Relaxed structures from a DFT study of interstitial Ar in GaP (F-43m)

They can include metastable forms and reference structures, such as a clean host or a free molecule. Learned potentials proposed many of the starting structures, and made any amorphous part.

A periodic cell (ArGa27P27), relaxed in r2SCAN with forces of up to 0.11 eV/Å left:
55
Lattice="-8.178 0 8.178 0 8.178 8.178 -8.178 8.178 0" pbc="T T T"
Ga -0.013 0.012 0.016
Ga -2.733 2.729 0.034
Ga -5.477 5.472 0.044
Ga -2.729 0.039 2.734
Ga -5.463 2.737 2.74
Ga -0.033 2.729 2.737
Ga -8.164 5.468 2.731
Ga -2.736 5.464 2.738
Ga -5.47 8.165 2.735
P -4.102 4.101 4.106
P -6.827 6.824 4.104
P -9.552 9.552 4.107
Ga -8.19 8.189 5.45
Ga -5.474 0.041 5.478
Ga -8.168 2.729 5.471
Ga -2.739 2.738 5.467
Ga -5.468 5.467 5.47
Ga -0.042 5.471 5.479
Ga -2.733 8.166 5.471
Ga -10.823 5.566 5.562
Ga -5.563 10.826 5.566
P -6.827 4.097 6.831
P -4.101 6.823 6.831
P -12.277 9.552 6.83
P -9.554 12.272 6.83
P -9.503 6.877 6.886
P -6.878 9.502 6.882
Ga -5.468 2.728 8.17
Ga -8.191 5.44 8.194
Ga -2.729 5.467 8.166
Ga -10.937 8.192 8.197
Ga -5.445 8.19 8.193
Ga -8.194 10.93 8.197
P -12.279 12.277 9.449
P -6.882 6.878 9.506
P -9.506 9.502 9.511
P -9.554 4.095 9.557
P -12.278 6.823 9.558
P -15.002 9.55 9.558
P -4.1 9.552 9.557
P -6.826 12.272 9.557
P -9.554 15 9.557
Ga -5.559 5.567 10.825
Ga -10.823 10.825 10.822
Ga -8.194 8.193 10.941
P -9.554 6.823 12.282
P -12.28 9.45 12.283
P -6.825 9.553 12.281
P -15.115 12.278 12.288
Ar -12.282 12.286 12.282
P -9.448 12.278 12.282
P -12.279 15.12 12.285
P -9.554 9.549 15.005
P -15.006 15.003 15.009
P -12.283 12.28 15.118

A periodic cell (ArGa27P27, charge +2), relaxed in r2SCAN:
55
Lattice="-8.178 0 8.178 0 8.178 8.178 -8.178 8.178 0" pbc="T T T"
Ga -5.446 5.484 0.067
Ga -5.417 2.721 2.743
Ga -8.126 5.447 2.739
Ga -2.747 5.481 2.764
Ga -5.476 8.248 2.798
Ga -0.263 2.68 2.9
P -4.056 4.067 4.113
P -6.787 6.806 4.118
P -9.626 9.349 4.154
P -7.712 11.978 5.043
Ga -5.415 0.05 5.444
Ga -10.978 10.774 5.438
Ga -8.148 2.754 5.475
Ga -5.41 5.448 5.455
Ga -8.185 8.067 5.511
Ga -5.57 10.854 5.765
P -9.303 11.968 6.632
P -6.777 4.105 6.828
P -3.994 6.813 6.763
P -9.559 6.751 6.882
P -12.27 9.51 6.889
P -6.827 9.349 6.951
Ga -2.388 5.516 7.898
Ga -10.891 2.757 8.219
Ga -5.433 2.771 8.2
Ga -8.148 5.408 8.205
Ga -10.902 8.14 8.229
Ga -5.355 8.121 8.197
Ga -8.131 0.163 8.266
Ga -8.109 10.771 8.305
P -11.925 12.311 9.256
P -6.787 6.808 9.54
P -9.429 14.994 9.502
P -9.551 4.124 9.615
P -12.298 6.864 9.62
P -9.558 9.507 9.599
P -4.055 9.526 9.56
P -6.787 12.245 9.559
P -15.017 9.69 9.686
Ga -4.818 5.947 10.328
Ga -8.116 8.22 10.922
Ga -10.875 10.942 10.939
Ga -10.871 16.299 10.858
Ar -13.995 12.144 11.322
P -9.623 6.975 12.236
P -6.785 9.563 12.289
P -12.359 9.682 12.344
P -9.499 12.279 12.28
P -12.21 14.986 12.295
Ga -8.129 5.981 13.627
Ga -10.94 8.338 13.637
Ga -10.88 13.579 13.65
P -9.52 9.609 15.025
P -12.29 12.298 15.059
P -14.91 15.157 15.118

A periodic cell (ArGa27P27, charge +1, atomic moments summing to 0.5 μB), relaxed in r2SCAN with forces of up to 0.11 eV/Å left:
55
Lattice="-8.178 0 8.178 0 8.178 8.178 -8.178 8.178 0" pbc="T T T"
Ga -2.729 2.772 0.054
Ga -5.455 5.474 0.074
Ga -8.147 5.451 2.744
Ga -5.428 2.724 2.756
Ga -2.752 5.472 2.774
Ga -5.479 8.246 2.802
Ga -0.237 2.684 2.9
P -4.063 4.066 4.13
P -6.794 6.804 4.123
P -9.627 9.344 4.133
P -7.683 11.977 5.015
Ga -13.6 8.199 5.448
Ga -10.969 10.76 5.433
Ga -8.158 2.764 5.483
Ga -10.909 5.44 5.47
Ga -5.417 5.45 5.473
Ga -8.183 8.091 5.518
Ga -5.572 10.859 5.738
P -9.285 11.959 6.614
P -6.786 4.106 6.848
P -3.997 6.813 6.77
P -9.552 6.756 6.878
P -12.275 9.492 6.872
P -6.798 9.344 6.962
Ga -10.573 13.671 7.902
Ga -8.145 5.441 8.234
Ga -10.9 8.139 8.226
Ga -13.598 10.93 8.188
Ga -8.144 0.163 8.279
Ga -5.356 8.089 8.258
Ga -8.104 10.758 8.298
P -11.897 12.229 9.222
P -9.443 14.995 9.504
P -9.55 4.122 9.621
P -6.801 6.777 9.6
P -12.301 6.861 9.624
P -9.544 9.49 9.603
P -4.064 9.553 9.575
P -6.802 12.243 9.571
P -15.008 9.69 9.683
Ga -4.591 6.104 10.097
Ga -8.119 8.195 10.927
Ga -10.864 10.93 10.925
Ga -10.925 16.271 10.868
Ar -13.959 12.233 11.283
P -9.639 6.973 12.251
P -6.799 9.559 12.304
P -12.356 9.688 12.333
P -9.522 12.284 12.289
P -12.272 14.96 12.306
Ga -8.143 5.969 13.641
Ga -10.955 8.339 13.647
P -9.534 9.618 15.037
P -12.299 12.299 15.054
P -14.928 15.153 15.138

A periodic cell (ArGa64P64), relaxed in r2SCAN:
129
Lattice="-10.904 0 10.904 0 10.904 10.904 -10.904 10.904 0" pbc="T T T"
Ga -2.727 2.728 -0.001
Ga -5.443 5.441 0.031
Ga -8.191 8.189 0.037
Ga -2.728 0 2.728
Ga -5.451 2.726 2.724
Ga -8.176 5.453 2.729
Ga -2.726 5.451 2.725
Ga -10.904 8.181 2.724
Ga -5.452 8.177 2.728
Ga -8.181 10.904 2.724
P -4.087 4.087 4.086
P -6.814 6.815 4.091
P -9.543 9.542 4.088
P -12.267 12.268 4.087
Ga -5.44 0.04 5.44
Ga -0.034 5.441 5.442
Ga -5.45 5.451 5.449
Ga -13.593 8.189 5.439
Ga -8.179 8.18 5.45
Ga -10.905 10.905 5.449
Ga -8.189 13.597 5.44
Ga -8.176 2.73 5.453
Ga -2.725 2.726 5.45
Ga -10.902 5.453 5.454
Ga -2.728 8.177 5.451
Ga -5.454 10.904 5.453
P -6.815 4.094 6.814
P -9.538 6.815 6.814
P -4.092 6.816 6.814
P -12.255 9.548 6.814
P -6.815 9.539 6.814
P -14.984 12.28 6.816
P -9.549 12.255 6.813
P -12.279 14.984 6.815
Ga -8.189 0.039 8.188
Ga -10.905 2.725 8.18
Ga -5.454 2.731 8.176
Ga -13.597 5.442 8.186
Ga -8.181 5.451 8.18
Ga -2.73 5.453 8.175
Ga -10.902 8.176 8.177
Ga -5.451 8.181 8.178
Ga -0.038 8.189 8.189
Ga -13.607 10.926 8.166
Ga -8.176 10.903 8.176
Ga -2.725 10.905 8.18
Ga -10.925 13.608 8.166
Ga -5.442 13.598 8.186
Ga -16.246 8.293 8.288
Ga -8.29 16.248 8.289
P -9.543 4.087 9.543
P -12.257 6.814 9.549
P -6.815 6.816 9.537
P -9.535 9.536 9.535
P -4.088 9.542 9.542
P -17.717 12.28 9.549
P -12.267 12.268 9.546
P -6.814 12.256 9.548
P -14.998 14.998 9.537
P -12.28 17.717 9.549
P -14.918 9.615 9.615
P -9.615 14.919 9.614
Ga -10.903 0 10.902
Ga -8.18 2.725 10.904
Ga -10.905 5.451 10.904
Ga -5.455 5.454 10.901
Ga -13.609 8.166 10.925
Ga -8.177 8.177 10.902
Ga -2.724 8.181 10.904
Ga -16.367 10.926 10.926
Ga -10.897 10.898 10.896
Ga -5.45 10.906 10.904
Ga -13.636 13.636 10.898
Ga -8.166 13.61 10.924
Ga -10.926 16.367 10.926
P -12.267 4.088 12.267
P -14.986 6.814 12.277
P -9.55 6.814 12.256
P -17.719 9.548 12.279
P -12.267 9.548 12.266
P -6.815 9.549 12.255
P -20.447 12.267 12.267
P -14.987 12.266 12.267
P -9.547 12.268 12.265
P -4.088 12.268 12.267
P -17.719 14.983 12.254
P -12.267 14.988 12.267
P -6.814 14.985 12.278
P -14.983 17.718 12.252
P -9.549 17.718 12.28
P -12.267 20.448 12.267
Ga -10.903 2.728 13.63
Ga -8.187 5.441 13.594
Ga -10.927 8.167 13.607
Ga -5.439 8.188 13.591
Ga -13.637 10.898 13.636
Ga -8.168 10.927 13.606
Ga -16.368 13.608 13.608
Ga -10.898 13.637 13.636
Ga -13.608 16.367 13.608
P -9.616 9.616 14.917
P -14.919 14.918 14.918
P -17.718 17.72 14.881
P -12.278 6.814 14.985
P -14.999 9.537 14.999
P -17.721 12.255 14.984
P -12.268 12.267 14.986
P -6.816 12.279 14.983
P -20.443 14.994 14.993
P -9.537 14.998 14.998
P -12.253 17.719 14.983
P -14.995 20.443 14.993
Ga -8.289 8.292 16.244
Ga -16.244 16.247 16.242
Ga -10.927 10.926 16.366
Ga -13.609 13.608 16.367
P -12.28 9.549 17.718
P -14.984 12.255 17.72
P -9.55 12.28 17.717
P -17.719 14.886 17.717
P -12.255 14.983 17.72
P -20.556 17.72 17.72
Ar -17.719 17.723 17.718
P -14.883 17.721 17.717
P -17.718 20.559 17.718
P -12.267 12.268 20.446
P -14.993 14.993 20.442
P -20.444 20.444 20.442
P -17.72 17.72 20.555

A periodic cell (ArGa64P64, charge +2), relaxed in r2SCAN:
129
Lattice="-10.904 0 10.904 0 10.904 10.904 -10.904 10.904 0" pbc="T T T"
Ga -5.458 5.466 0.007
Ga -8.188 8.197 0.03
Ga -2.675 0.013 2.661
Ga -5.426 2.733 2.7
Ga -8.168 5.451 2.723
Ga -10.888 8.18 2.719
Ga -5.466 8.194 2.738
Ga -8.191 10.94 2.754
P -4.085 4.082 4.082
P -6.815 6.816 4.089
P -9.54 9.545 4.088
P -12.24 12.253 4.055
Ga -5.383 0.038 5.409
Ga -2.793 2.612 5.386
Ga -8.152 2.754 5.425
Ga -10.895 5.466 5.445
Ga -5.449 5.451 5.441
Ga -13.608 8.194 5.432
Ga -8.175 8.182 5.449
Ga -2.758 8.198 5.459
Ga -10.904 10.898 5.451
Ga -5.482 10.941 5.462
Ga -8.215 13.677 5.487
Ga -0.315 5.35 5.587
P -6.804 4.096 6.81
P -9.536 6.824 6.811
P -4.083 6.8 6.819
P -12.266 9.541 6.816
P -6.814 9.545 6.814
P -15.002 12.235 6.825
P -9.546 12.256 6.821
P -12.424 14.772 6.854
P -10.529 17.36 7.803
Ga -8.157 0.09 8.15
Ga -5.471 2.709 8.163
Ga -10.895 2.782 8.169
Ga -13.626 5.47 8.178
Ga -8.17 5.466 8.167
Ga -10.902 8.18 8.175
Ga -5.444 8.181 8.161
Ga -13.655 10.86 8.185
Ga -8.177 10.899 8.178
Ga -10.943 13.52 8.217
Ga -13.745 16.211 8.151
Ga -8.315 16.255 8.489
P -12.112 17.421 9.386
P -9.528 4.118 9.542
P -12.268 6.829 9.541
P -6.802 6.826 9.529
P -9.542 9.542 9.539
P -4.031 9.551 9.467
P -6.781 12.254 9.514
P -15.025 9.52 9.556
P -12.308 12.196 9.581
P -17.71 12.285 9.556
P -15.048 14.931 9.577
P -9.581 14.773 9.697
Ga -2.568 8.236 10.746
Ga -10.889 0.139 10.944
Ga -13.625 2.783 10.899
Ga -8.165 2.767 10.91
Ga -10.904 5.471 10.899
Ga -5.456 5.463 10.895
Ga -13.639 8.169 10.911
Ga -8.158 8.195 10.881
Ga -16.372 10.898 10.918
Ga -10.912 10.862 10.927
Ga -5.388 10.917 10.853
Ga -13.653 13.588 10.926
Ga -8.114 13.518 10.97
Ga -10.877 16.21 11.019
P -14.808 17.708 12.082
P -9.529 6.838 12.248
P -6.76 9.564 12.203
P -4.058 12.28 12.235
P -12.192 20.455 12.209
P -12.262 4.128 12.278
P -15.008 6.829 12.281
P -12.283 9.522 12.297
P -17.742 9.565 12.294
P -9.552 12.236 12.274
P -15.021 12.254 12.293
P -20.425 12.357 12.318
P -12.304 14.93 12.321
P -17.72 15.03 12.294
P -6.809 14.986 12.263
P -9.546 17.704 12.261
Ga -5.217 8.239 13.395
Ga -13.638 5.468 13.635
Ga -8.192 5.503 13.634
Ga -10.892 8.157 13.622
Ga -13.645 10.899 13.644
Ga -8.136 10.944 13.559
Ga -16.372 13.642 13.645
Ga -10.889 13.613 13.648
Ga -13.621 16.366 13.633
Ga -10.898 2.803 13.674
P -17.47 17.792 14.742
P -9.539 9.61 14.928
P -14.929 20.468 14.937
P -12.283 6.843 15.031
P -15.022 9.566 15.014
P -17.749 12.317 15.021
P -12.282 12.284 14.983
P -6.792 12.278 14.97
P -15.021 15.029 14.993
P -9.537 15.001 14.982
P -12.256 17.729 14.98
P -20.499 15.099 15.097
Ga -7.603 8.72 15.78
Ga -10.877 10.994 16.335
Ga -13.637 13.671 16.341
Ga -16.364 16.405 16.368
Ar -19.542 17.638 16.807
P -12.344 9.695 17.657
P -9.527 12.324 17.704
P -15.046 12.357 17.697
P -12.269 15.02 17.707
P -14.976 17.74 17.706
P -17.655 20.511 17.716
P -17.824 15.098 17.772
Ga -10.859 8.656 19.032
Ga -13.672 11.045 19.067
Ga -16.401 13.708 19.074
Ga -16.35 19.057 19.069
P -12.261 12.333 20.438
P -15.004 15.031 20.439
P -17.759 17.744 20.461
P -20.383 20.597 20.518

A periodic cell (ArGa64P64, charge +1, atomic moments summing to 0.5 μB), relaxed in r2SCAN:
129
Lattice="-10.904 0 10.904 0 10.904 10.904 -10.904 10.904 0" pbc="T T T"
Ga -5.464 5.462 0.008
Ga -8.194 8.19 0.025
Ga -5.44 2.727 2.714
Ga -8.172 5.447 2.727
Ga -2.736 5.463 2.737
Ga -10.893 8.176 2.72
Ga -5.462 8.195 2.734
Ga -8.193 10.935 2.75
P -4.089 4.078 4.085
P -6.813 6.815 4.087
P -9.541 9.539 4.089
P -12.243 12.249 4.051
Ga -5.423 0.003 5.423
Ga -2.79 2.612 5.39
Ga -8.157 2.751 5.431
Ga -5.452 5.446 5.445
Ga -10.899 5.461 5.443
Ga -8.179 8.174 5.451
Ga -2.753 8.19 5.465
Ga -10.908 10.895 5.45
Ga -5.479 10.935 5.464
Ga -8.213 13.673 5.483
Ga -0.281 5.365 5.585
P -6.806 4.091 6.817
P -9.54 6.816 6.814
P -4.085 6.795 6.824
P -12.271 9.534 6.812
P -6.816 9.538 6.813
P -15.005 12.229 6.813
P -9.547 12.252 6.82
P -12.409 14.781 6.84
P -10.497 17.373 7.771
Ga -13.73 16.209 8.146
Ga -8.144 0.068 8.152
Ga -5.463 2.699 8.159
Ga -10.895 2.765 8.166
Ga -13.63 5.469 8.171
Ga -8.17 5.46 8.173
Ga -10.903 8.179 8.175
Ga -5.445 8.177 8.165
Ga -13.658 10.862 8.18
Ga -8.176 10.896 8.181
Ga -10.941 13.527 8.215
Ga -8.315 16.269 8.456
P -12.091 17.425 9.365
P -9.532 4.108 9.539
P -12.267 6.823 9.54
P -6.801 6.819 9.531
P -9.538 9.534 9.543
P -4.032 9.539 9.476
P -6.777 12.25 9.516
P -15.02 9.512 9.55
P -12.301 12.192 9.574
P -17.71 12.281 9.553
P -15.04 14.928 9.568
P -9.567 14.781 9.683
Ga -2.556 8.219 10.735
Ga -10.9 0.131 10.949
Ga -13.638 2.773 10.91
Ga -8.163 2.756 10.9
Ga -10.9 5.468 10.902
Ga -5.449 5.454 10.89
Ga -13.636 8.172 10.908
Ga -8.153 8.188 10.892
Ga -16.366 10.895 10.908
Ga -10.905 10.863 10.93
Ga -5.395 10.899 10.858
Ga -13.646 13.584 10.918
Ga -8.117 13.517 10.967
Ga -10.873 16.208 11.004
P -14.791 17.691 12.064
P -6.757 9.551 12.214
P -4.069 12.271 12.246
P -12.201 20.444 12.209
P -12.265 4.124 12.278
P -15.007 6.826 12.279
P -9.53 6.832 12.259
P -12.278 9.514 12.29
P -17.743 9.562 12.287
P -15.015 12.249 12.287
P -9.538 12.229 12.278
P -20.428 12.351 12.314
P -12.295 14.927 12.314
P -17.719 15.012 12.276
P -6.812 14.982 12.267
P -9.55 17.699 12.263
Ga -5.214 8.201 13.392
Ga -8.171 5.484 13.628
Ga -10.888 8.171 13.64
Ga -13.635 10.895 13.637
Ga -8.148 10.907 13.6
Ga -2.68 10.899 13.572
Ga -16.365 13.639 13.636
Ga -10.885 13.602 13.639
Ga -13.619 16.357 13.626
Ga -10.897 2.802 13.676
P -17.452 17.724 14.721
P -14.942 20.457 14.934
P -12.284 6.836 15.029
P -15.014 9.562 15.014
P -9.558 9.582 14.96
P -17.745 12.31 15.016
P -12.281 12.281 14.983
P -6.802 12.281 14.98
P -15.005 15.011 14.991
P -9.543 14.994 14.983
P -12.259 17.722 14.979
P -20.491 15.097 15.091
Ga -7.391 8.885 15.566
Ga -10.88 10.971 16.319
Ga -13.629 13.66 16.339
Ga -16.359 16.389 16.346
Ga -13.62 19.093 16.33
Ar -19.51 17.733 16.777
P -12.353 9.696 17.663
P -9.53 12.306 17.705
P -15.042 12.351 17.699
P -12.267 15.012 17.708
P -14.988 17.736 17.706
P -17.691 20.486 17.733
P -17.821 15.097 17.763
Ga -10.859 8.661 19.033
Ga -13.678 11.035 19.077
Ga -16.404 13.707 19.072
Ga -16.371 19.074 19.063
P -12.268 12.331 20.444
P -15.005 15.028 20.441
P -17.758 17.738 20.461
P -20.39 20.6 20.527

A periodic cell (ArGa27P27, charge +2), relaxed in r2SCAN with forces of up to 0.23 eV/Å left:
55
Lattice="-8.178 0 8.178 0 8.178 8.178 -8.178 8.178 0" pbc="T T T"
Ga -8.138 8.156 0.039
Ar -6.663 5.168 2.261
Ga -2.804 5.417 2.685
Ga -5.497 8.193 2.747
Ga -10.862 8.185 2.822
Ga -8.181 10.931 2.765
Ga -8.675 6.043 3.36
P -4.26 4.054 3.973
P -9.55 9.621 4.179
P -6.862 7.135 4.436
Ga -2.917 2.738 5.383
Ga -0.038 5.435 5.418
Ga -8.122 2.712 5.473
Ga -10.822 5.533 5.477
Ga -5.512 5.45 5.475
Ga -8.221 8.506 5.792
P -9.727 12.314 6.705
P -4.064 6.782 6.786
P -12.355 9.531 6.813
P -6.835 4.094 6.851
P -9.531 6.898 6.922
P -6.471 9.741 7.053
Ga -10.773 2.68 8.172
Ga -5.487 2.721 8.204
Ga -8.172 5.472 8.22
Ga -2.78 5.458 8.228
Ga -11.061 8.134 8.194
Ga -5.307 8.072 8.249
Ga -8.719 10.987 8.235
P -6.526 11.325 8.613
P -12.402 6.718 9.494
P -3.902 9.436 9.53
P -9.529 4.094 9.562
P -6.793 6.824 9.564
P -15.02 9.547 9.576
P -9.707 9.461 9.599
P -12.303 12.267 9.562
P -9.561 15.01 9.573
Ga -5.425 10.644 10.761
Ga -8.214 8.146 10.893
Ga -10.957 10.94 10.925
Ga -13.632 13.637 10.937
P -9.587 6.762 12.219
P -12.231 9.496 12.249
P -6.847 9.498 12.229
P -14.97 12.259 12.301
P -9.517 12.254 12.305
P -12.256 14.989 12.298
Ga -5.498 8.145 13.63
Ga -10.867 8.15 13.62
Ga -13.485 10.943 13.555
P -12.05 12.225 14.902
P -9.472 9.48 14.975
P -15.038 14.93 14.981
Ga -13.552 13.492 16.067

A periodic cell (ArGa64P64, charge +2), relaxed in r2SCAN:
129
Lattice="-10.904 0 10.904 0 10.904 10.904 -10.904 10.904 0" pbc="T T T"
Ar -6.74 5.049 2.2
Ga -2.76 5.431 2.679
Ga -5.481 8.188 2.715
Ga -10.942 8.255 2.767
Ga -13.514 10.846 2.784
Ga -8.182 10.932 2.751
Ga -8.703 6.042 3.308
P -4.192 4.052 3.969
P -9.552 9.603 4.142
P -12.247 12.296 4.123
P -6.869 7.075 4.338
Ga -2.802 2.745 5.395
Ga -0.03 5.446 5.418
Ga -5.485 5.453 5.441
Ga -8.134 2.755 5.453
Ga -10.925 5.505 5.51
Ga -13.634 8.207 5.475
Ga -10.903 10.959 5.514
Ga -8.213 8.426 5.688
P -6.819 4.115 6.833
P -4.113 6.829 6.789
P -12.274 9.576 6.84
P -15.027 12.284 6.798
P -12.348 15.018 6.76
P -9.547 6.881 6.87
P -9.534 12.339 6.875
P -6.787 9.743 7.003
Ga -10.846 2.725 8.148
Ga -13.5 5.526 8.101
Ga -11.036 13.643 8.128
Ga -5.461 2.735 8.186
Ga -8.181 5.483 8.198
Ga -2.759 5.47 8.167
Ga -5.454 8.185 8.184
Ga -10.899 8.253 8.223
Ga -19.063 10.9 8.165
Ga -13.679 10.917 8.171
Ga -8.208 11.081 8.345
P -9.528 4.095 9.536
P -15.023 9.54 9.542
P -4.008 9.486 9.502
P -17.727 12.273 9.541
P -12.33 12.28 9.542
P -15.012 15.017 9.541
P -9.692 15.058 9.454
P -12.276 17.732 9.521
P -6.812 6.839 9.551
P -12.237 6.858 9.559
P -9.53 9.612 9.609
P -6.478 12.418 9.691
Ga -13.501 2.69 10.865
Ga -8.173 2.736 10.909
Ga -10.885 5.462 10.898
Ga -5.463 5.464 10.913
Ga -13.691 8.144 10.899
Ga -19.05 8.189 10.928
Ga -8.17 8.191 10.92
Ga -5.286 10.788 10.929
Ga -21.751 10.885 10.892
Ga -16.363 10.919 10.904
Ga -11.029 10.874 10.908
Ga -13.678 13.648 10.91
Ga -10.985 16.383 10.929
Ga -13.602 19.063 10.921
Ga -8.656 13.697 10.951
P -6.452 13.999 11.257
P -15.086 6.724 12.203
P -3.861 12.119 12.222
P -12.237 4.091 12.259
P -9.531 6.82 12.266
P -12.34 9.501 12.278
P -17.728 9.568 12.282
P -6.789 9.553 12.257
P -9.687 12.203 12.325
P -20.435 12.27 12.268
P -15.011 12.278 12.279
P -17.719 15.002 12.271
P -12.319 15.017 12.279
P -14.996 17.73 12.269
P -9.61 17.79 12.274
P -12.228 20.445 12.252
Ga -5.351 13.342 13.473
Ga -8.173 5.458 13.631
Ga -10.927 8.158 13.609
Ga -13.656 10.908 13.633
Ga -8.182 10.885 13.616
Ga -21.793 13.633 13.634
Ga -16.367 13.643 13.635
Ga -10.984 13.669 13.645
Ga -16.349 19.087 13.637
Ga -13.652 16.39 13.658
P -6.828 12.263 14.947
P -12.303 6.797 14.96
P -15.011 9.53 14.992
P -9.551 9.52 14.964
P -17.718 12.284 15.01
P -12.272 12.259 14.995
P -20.437 15 14.992
P -14.998 15.002 14.996
P -9.591 15.004 15.047
P -17.711 17.721 14.991
P -12.272 17.749 15.014
P -14.979 20.451 14.992
Ga -13.63 8.173 16.339
Ga -8.185 8.168 16.34
Ga -10.883 10.898 16.333
Ga -5.457 10.902 16.343
Ga -13.6 13.656 16.325
Ga -16.351 10.924 16.351
Ga -19.075 13.653 16.363
Ga -16.349 16.368 16.357
P -12.238 9.521 17.687
P -14.909 12.24 17.653
P -9.504 12.262 17.68
P -17.693 14.986 17.727
P -12.219 14.99 17.7
P -20.46 17.699 17.689
P -14.981 17.727 17.719
P -17.724 20.434 17.698
Ga -16.191 13.658 18.962
Ga -19.089 16.353 19.049
Ga -13.574 10.887 19.053
Ga -21.791 19.072 19.065
Ga -16.362 19.081 19.073
P -14.751 14.954 20.28
P -12.183 12.23 20.398
P -17.74 17.686 20.432
P -20.411 20.416 20.428
Ga -16.23 16.229 21.477

A periodic cell (ArGa27P27, charge +2), relaxed in r2SCAN with forces of up to 0.14 eV/Å left:
55
Lattice="-8.178 0 8.178 0 8.178 8.178 -8.178 8.178 0" pbc="T T T"
Ga -2.699 2.715 0.027
Ga -5.346 2.677 2.719
Ga -5.648 8.131 2.74
Ga -0.062 2.727 2.762
Ga -2.747 5.469 2.763
Ga -10.895 8.146 2.777
P -6.983 6.706 4.045
P -4.096 4.086 4.107
P -9.59 9.543 4.127
Ar -9.527 5.161 4.9
Ga -5.552 5.41 5.402
Ga -2.784 8.14 5.434
Ga -2.755 2.741 5.493
Ga -8.236 8.198 5.474
Ga -5.507 10.947 5.463
Ga -8.206 13.638 5.491
Ga -13.634 8.191 5.55
Ga -11.4 6.064 6.125
P -7.021 4.065 6.689
P -4.158 6.755 6.758
P -6.781 9.5 6.789
P -9.543 12.251 6.846
P -12.314 9.622 6.909
P -9.593 7.14 7.17
Ga -5.682 2.746 8.113
Ga -2.785 5.434 8.137
Ga -8.045 10.94 8.09
Ga -13.58 5.534 8.202
Ga -8.25 5.45 8.208
Ga -5.425 8.15 8.165
Ga -0.089 8.159 8.18
Ga -10.976 8.518 8.52
P -6.618 12.219 9.446
P -12.477 12.318 9.425
P -6.793 6.783 9.517
P -15.119 9.536 9.543
P -4.041 9.476 9.53
P -9.613 14.923 9.533
P -9.58 4.096 9.577
P -12.284 6.901 9.646
P -9.202 9.73 9.767
Ga -8.121 13.478 10.607
Ga -11.47 10.97 10.934
Ga -5.519 5.458 10.965
Ga -8.048 8.064 10.977
P -9.275 11.308 11.315
P -9.541 6.817 12.284
P -6.66 9.444 12.255
P -12.45 9.454 12.314
P -15.049 12.27 12.295
P -12.324 15.023 12.325
Ga -8.184 10.655 13.478
P -9.609 9.508 14.947
P -12.269 12.264 15.044
P -15.021 14.997 15.035

A periodic cell (ArGa64P64, charge +2), relaxed in r2SCAN:
129
Lattice="-10.904 0 10.904 0 10.904 10.904 -10.904 10.904 0" pbc="T T T"
Ga -5.321 2.687 2.689
Ga -5.515 8.141 2.718
Ga -13.57 10.881 2.717
Ga -10.871 8.182 2.752
P -6.903 6.721 4.025
P -4.062 4.091 4.082
P -9.548 9.561 4.104
P -12.254 12.268 4.089
Ar -9.475 5.063 4.902
Ga -5.486 5.428 5.406
Ga -8.202 8.185 5.441
Ga -2.749 8.158 5.434
Ga -13.667 8.256 5.497
Ga -16.241 10.846 5.514
Ga -10.905 10.93 5.476
Ga -5.473 10.904 5.455
Ga -13.614 13.632 5.451
Ga -11.423 6.04 6.041
P -6.92 4.051 6.692
P -4.125 6.793 6.781
P -6.828 9.525 6.814
P -14.973 12.299 6.847
P -9.535 12.283 6.83
P -12.262 14.998 6.814
P -12.277 9.605 6.871
P -9.586 7.071 7.066
Ga -5.534 2.739 8.118
Ga -2.756 5.443 8.147
Ga -10.861 2.749 8.181
Ga -8.209 5.448 8.168
Ga -13.647 5.504 8.238
Ga -16.359 8.204 8.203
Ga -5.445 8.172 8.163
Ga -0.007 8.167 8.164
Ga -8.17 10.92 8.175
Ga -13.631 10.959 8.239
Ga -10.896 13.652 8.183
Ga -10.935 8.423 8.413
P -6.834 6.824 9.513
P -4.052 9.519 9.512
P -6.727 12.233 9.48
P -17.755 12.278 9.522
P -15.08 15.015 9.481
P -9.509 14.985 9.547
P -12.279 17.694 9.512
P -9.544 4.109 9.556
P -12.27 6.88 9.599
P -14.997 9.571 9.565
P -12.263 12.343 9.599
P -9.511 9.738 9.73
Ga -16.223 5.525 10.829
Ga -8.006 13.656 10.784
Ga -13.569 2.723 10.874
Ga -8.187 2.73 10.909
Ga -10.903 5.48 10.924
Ga -5.481 5.466 10.896
Ga -8.175 8.182 10.911
Ga -21.788 10.895 10.894
Ga -16.404 10.912 10.893
Ga -5.385 10.885 10.879
Ga -13.766 13.644 10.852
Ga -10.908 16.345 10.87
Ga -13.607 19.068 10.89
Ga -8.187 19.076 10.896
Ga -13.624 8.25 10.951
Ga -10.935 11.079 11.072
P -6.568 14.953 12.105
P -6.73 9.486 12.228
P -3.999 12.23 12.225
P -12.418 15.056 12.18
P -14.997 17.729 12.249
P -12.251 4.092 12.262
P -9.534 6.835 12.278
P -14.961 6.855 12.288
P -17.749 9.536 12.263
P -12.258 9.608 12.341
P -20.45 12.268 12.265
P -15.055 12.275 12.264
P -17.734 15.007 12.265
P -9.561 17.678 12.255
P -12.23 20.411 12.255
P -9.199 12.412 12.416
Ga -8.045 16.227 13.298
Ga -13.609 5.457 13.623
Ga -8.18 5.461 13.638
Ga -10.893 8.188 13.647
Ga -19.089 10.912 13.628
Ga -13.758 10.871 13.636
Ga -21.8 13.636 13.633
Ga -16.397 13.641 13.635
Ga -16.32 19.066 13.646
Ga -8.005 10.785 13.658
Ga -11.382 13.698 13.679
Ga -13.708 16.382 13.66
P -9.176 13.996 13.98
P -12.26 6.819 14.992
P -15.067 9.493 15.002
P -9.509 9.55 14.984
P -6.587 12.121 14.954
P -17.734 12.269 15.001
P -20.442 14.999 14.995
P -15.042 15.013 15.006
P -17.715 17.732 14.992
P -12.334 17.788 15.008
P -14.954 20.446 14.984
P -12.41 12.202 15.051
Ga -8.082 13.345 16.197
Ga -10.906 10.881 16.339
Ga -10.899 5.456 16.355
Ga -19.084 13.641 16.36
Ga -13.707 13.666 16.373
Ga -16.378 16.387 16.384
Ga -19.071 19.083 16.366
P -12.273 9.518 17.688
P -14.992 12.255 17.722
P -9.555 12.262 17.67
P -17.715 14.996 17.729
P -20.439 17.72 17.718
P -14.997 17.746 17.741
P -17.704 20.45 17.721
P -12.312 15.002 17.775
Ga -13.603 10.895 19.061
Ga -8.186 10.901 19.066
Ga -16.317 13.649 19.057
Ga -19.071 16.368 19.081
P -12.227 12.258 20.409
P -14.941 14.992 20.428
P -17.706 17.725 20.448
P -20.448 20.432 20.425
